Simulation summary

[PET-OMat-S (machine-learned potential)] AsPZr (space group Pmc2_1): Voigt–Reuss–Hill shear modulus = 73.72 GPa, E_Hill = 182.4 GPa, highest Γ-point phonon frequency of the simulation cell = 326.1 cm^-1, ΔE_mix vs. Pnma ZrAs2 and Pnma ZrP2 = 22.52 meV per atom
[MACE-MPA-0 (machine-learned potential)] AlGaN4Sc2 (space group P4/mmm): Voigt–Reuss–Hill shear modulus = 123.6 GPa, E_Hill = 306.8 GPa, elastic stiffness c11 = 417.2 GPa, elastic stiffness c12 = 71.65 GPa, elastic stiffness c13 = 131.4 GPa, elastic stiffness c33 = 286.9 GPa
[SevenNet-l3i5 (machine-learned potential)] GeSeSnTe (space group R3m): Voigt–Reuss–Hill shear modulus = 14.57 GPa, E_Hill = 38.19 GPa, elastic stiffness c11 = 67.98 GPa, elastic stiffness c12 = 23.97 GPa, elastic stiffness c13 = 25.20 GPa, elastic stiffness c33 = 34.45 GPa
[SevenNet-l3i5 (machine-learned potential)] Ag9AuIn2 (space group P4/mmm): Voigt–Reuss–Hill shear modulus = 11.57 GPa, E_Hill = 33.19 GPa, elastic stiffness c11 = 99.27 GPa, elastic stiffness c12 = 76.03 GPa, elastic stiffness c13 = 77.89 GPa, elastic stiffness c33 = 99.68 GPa
[MACE-MPA-0 (machine-learned potential)] Cd2Hg2MgZnTe6 (space group C2): Voigt–Reuss–Hill shear modulus = 13.76 GPa, E_Hill = 36.60 GPa, highest Γ-point phonon frequency of the simulation cell = 221.6 cm^-1, ΔE_mix vs. Imm2 CdHgZnTe3 and Imm2 CdHgMgTe3 = 1.243 meV per atom, polycrystalline Poisson's ratio ν (Hill average) = 0.330, v_L (polycrystal) = 3.056 km s⁻¹
[SevenNet-l3i5+D3(BJ) (machine-learned potential)] ordered Ga0.2Al0.8P (space group I-4): Voigt–Reuss–Hill shear modulus = 41.55 GPa, E_Hill = 108.4 GPa, elastic stiffness c11 = 137.9 GPa, elastic stiffness c12 = 63.73 GPa, elastic stiffness c13 = 75.45 GPa, elastic stiffness c33 = 126.2 GPa
[MACE-MPA-0 (machine-learned potential)] C2CrTi (space group R-3m): Voigt–Reuss–Hill shear modulus = 167.7 GPa, E_Hill = 418.4 GPa, elastic stiffness c11 = 464.1 GPa, elastic stiffness c12 = 158.2 GPa, elastic stiffness c13 = 182.0 GPa, elastic stiffness c33 = 519.6 GPa
[MACE-MPA-0 (machine-learned potential)] As2Ba2Pb (space group Cmc2_1): Voigt–Reuss–Hill shear modulus = 14.37 GPa, E_Hill = 37.38 GPa
[SevenNet-0 (machine-learned potential)] GeO8SiSn2 (space group Pm): Voigt–Reuss–Hill shear modulus = 102.6 GPa, E_Hill = 265.1 GPa
[GFN1-xTB (tight binding)] ordered Al0.75Ga0.25As (space group Pm-3m): Voigt–Reuss–Hill shear modulus = 30.37 GPa, E_Hill = 81.36 GPa, ΔE_mix vs. Fm-3m AlAs and Fm-3m GaAs = -9.183 meV per atom
[PET-OMat-S (machine-learned potential)] In2Ni (space group I4/mcm): Voigt–Reuss–Hill shear modulus = 21.14 GPa, E_Hill = 56.47 GPa, elastic stiffness c11 = 105.4 GPa, elastic stiffness c12 = 61.40 GPa, elastic stiffness c13 = 43.62 GPa, elastic stiffness c33 = 54.04 GPa
[SevenNet-l3i5 (machine-learned potential)] ordered HgS0.5Se0.5 (space group P3m1): Voigt–Reuss–Hill shear modulus = 12.29 GPa, E_Hill = 33.79 GPa, elastic stiffness c11 = 62.16 GPa, elastic stiffness c12 = 39.78 GPa, elastic stiffness c13 = 32.78 GPa, elastic stiffness c33 = 70.91 GPa
[EAM (force field)] L12 Ag3Au (space group Pm-3m): Voigt–Reuss–Hill shear modulus = 34.29 GPa, E_Hill = 93.40 GPa, ΔH_mix from the Fm-3m end members Ag and Au = 10.36 meV per atom
[Stillinger-Weber (force field)] SeTe2Zn3 (space group Imm2): Voigt–Reuss–Hill shear modulus = 28.26 GPa, E_Hill = 74.62 GPa
[EAM (force field)] Fe2NiPt (space group Pmmm): Voigt–Reuss–Hill shear modulus = 42.68 GPa, E_Hill = 118.0 GPa
[PBE] zinc blende cadmium selenide (space group F-43m): Voigt–Reuss–Hill shear modulus = 14.93 GPa, E_Hill = 40.35 GPa, elastic stiffness c11 = 56.74 GPa, elastic stiffness c12 = 39.39 GPa, elastic stiffness c44 = 21.47 GPa, polycrystalline Poisson's ratio ν (Hill average) = 0.351; vs experimental value: CdSe (F-43m): Young's modulus 53 GPa (film, on GaSb (211)B substrate, nanoindentation); CdSe (P63mc): shear modulus 15.3 GPa, Poisson's ratio 0.38 (polycrystal, 295 K, from pulse-echo speeds of sound)
[SevenNet-l3i5 (machine-learned potential)] GeHf4N8Si (space group C2/m): Voigt–Reuss–Hill shear modulus = 71.05 GPa, E_Hill = 190.6 GPa, highest Γ-point phonon frequency of the simulation cell = 780.6 cm^-1, polycrystalline Poisson's ratio ν (Hill average) = 0.341, v_L (polycrystal) = 5.678 km s⁻¹, speed of sound (shear waves, polycrystal) = 2.787 km s⁻¹
[SevenNet-0 (machine-learned potential)] Al4Ga4InN10Y (space group Pm): Voigt–Reuss–Hill shear modulus = 78.76 GPa, E_Hill = 208.7 GPa, highest Γ-point phonon frequency of the simulation cell = 705.6 cm^-1, ΔE_mix vs. R3m Ga2InAl2N5 and R3m Ga2YAl2N5 = -13.74 meV per atom, polycrystalline Poisson's ratio ν (Hill average) = 0.325, v_L (polycrystal) = 7.076 km s⁻¹
[Stillinger-Weber (force field)] S2SeTeZn4 (space group Pm): Voigt–Reuss–Hill shear modulus = 35.67 GPa, E_Hill = 93.98 GPa, highest Γ-point phonon frequency of the simulation cell = 430.8 cm^-1, ΔE_mix vs. Amm2 Zn4S3Se and Amm2 Zn4Te3Se = 38.95 meV per atom, polycrystalline Poisson's ratio ν (Hill average) = 0.317, v_L (polycrystal) = 5.257 km s⁻¹
[PET-OMAD-S+D3(BJ) (machine-learned potential)] Al3AsInSb3 (space group R3m): Voigt–Reuss–Hill shear modulus = 26.35 GPa, E_Hill = 68.46 GPa, highest Γ-point phonon frequency of the simulation cell = 338.0 cm^-1, ΔE_mix vs. P-43m Al4AsSb3 and P-43m In4AsSb3 = 5.310 meV per atom
[PET-OMat-S (machine-learned potential)] AgAuPd4Sn4 (space group Pm): Voigt–Reuss–Hill shear modulus = 21.23 GPa, E_Hill = 59.40 GPa, polycrystalline Poisson's ratio ν (Hill average) = 0.399
[CHGNet 0.3.0 (machine-learned potential)] MgO (space group Fm-3m): Voigt–Reuss–Hill shear modulus = 78.24 GPa, E_Hill = 194.7 GPa, elastic stiffness c11 = 214.7 GPa, elastic stiffness c12 = 82.88 GPa, elastic stiffness c44 = 87.74 GPa, polycrystalline Poisson's ratio ν (Hill average) = 0.244; vs experimental value: shear modulus 128 GPa (cubic, polycrystal, 293 K), Young's modulus 310 GPa (NaCl type, polycrystal), C11 286 GPa (single crystal, 293 K, ultrasonic), C12 95.1 GPa (periclase, single crystal, 298 K), C44 156 GPa (periclase, single crystal), Poisson's ratio 0.18 (cubic)
[SevenNet-0 (machine-learned potential)] AgAl2Cu (space group P-6m2): Voigt–Reuss–Hill shear modulus = 19.51 GPa, E_Hill = 54.91 GPa, elastic stiffness c11 = 108.4 GPa, elastic stiffness c12 = 83.33 GPa, elastic stiffness c13 = 90.48 GPa, elastic stiffness c33 = 174.6 GPa
[MACE-MPA-0+D3(BJ) (machine-learned potential)] Hf2S3Se5Zr2 (space group P3m1): Voigt–Reuss–Hill shear modulus = 23.88 GPa, E_Hill = 58.76 GPa, elastic stiffness c11 = 124.9 GPa, elastic stiffness c12 = 20.56 GPa, elastic stiffness c13 = 8.53 GPa, elastic stiffness c33 = 44.41 GPa
[PET-OMAD-S (machine-learned potential)] Al2As4In3N (space group R3m): Voigt–Reuss–Hill shear modulus = 29.31 GPa, E_Hill = 76.66 GPa, polycrystalline Poisson's ratio ν (Hill average) = 0.308, empirically estimated Vickers hardness = 4.426 GPa, v_L (polycrystal) = 4.565 km s⁻¹, speed of sound (shear waves, polycrystal) = 2.406 km s⁻¹
[r2SCAN] K4NiPdAs4 (space group C2/m): Voigt–Reuss–Hill shear modulus = 13.20 GPa, E_Hill = 33.43 GPa, ΔE_mix vs. Cmcm K2NiAs2 and Cmcm K2PdAs2 = -1.810 meV per atom, polycrystalline Poisson's ratio ν (Hill average) = 0.266, v_L (polycrystal) = 3.312 km s⁻¹, speed of sound (shear waves, polycrystal) = 1.870 km s⁻¹
[PBE+D3(BJ)] Mg2SSe6Si (space group R3): Voigt–Reuss–Hill shear modulus = 18.91 GPa, E_Hill = 46.74 GPa, elastic stiffness c11 = 89.15 GPa, elastic stiffness c12 = 25.57 GPa, elastic stiffness c13 = 11.56 GPa
[MACE-MPA-0+D3(BJ) (machine-learned potential)] Cd4MgSe3Te2 (space group R3m): Voigt–Reuss–Hill shear modulus = 12.13 GPa, E_Hill = 33.19 GPa, elastic stiffness c11 = 63.56 GPa, elastic stiffness c12 = 33.53 GPa, elastic stiffness c13 = 29.13 GPa, elastic stiffness c33 = 66.42 GPa
[SevenNet-0 (machine-learned potential)] C2KLaO6 (space group Pmn2_1): Voigt–Reuss–Hill shear modulus = 19.89 GPa, E_Hill = 51.35 GPa
[SevenNet-0 (machine-learned potential)] Ca2O8Pt3 (space group R-3m): Voigt–Reuss–Hill shear modulus = 37.46 GPa, E_Hill = 102.0 GPa, elastic stiffness c11 = 209.6 GPa, elastic stiffness c12 = 125.0 GPa, elastic stiffness c13 = 80.82 GPa, elastic stiffness c33 = 147.6 GPa
[MACE-MPA-0 (machine-learned potential)] Hf4Nb2CN5 (space group P-3m1): Voigt–Reuss–Hill shear modulus = 165.1 GPa, E_Hill = 416.0 GPa, elastic stiffness c11 = 535.6 GPa, elastic stiffness c12 = 177.1 GPa, elastic stiffness c13 = 159.6 GPa, elastic stiffness c33 = 535.5 GPa
[PBE+D3(BJ)] I8Pb3Sn (space group P-3m1): Voigt–Reuss–Hill shear modulus = 7.03 GPa, E_Hill = 18.03 GPa, elastic stiffness c11 = 27.50 GPa, elastic stiffness c12 = 8.54 GPa, elastic stiffness c13 = 9.05 GPa, elastic stiffness c33 = 18.43 GPa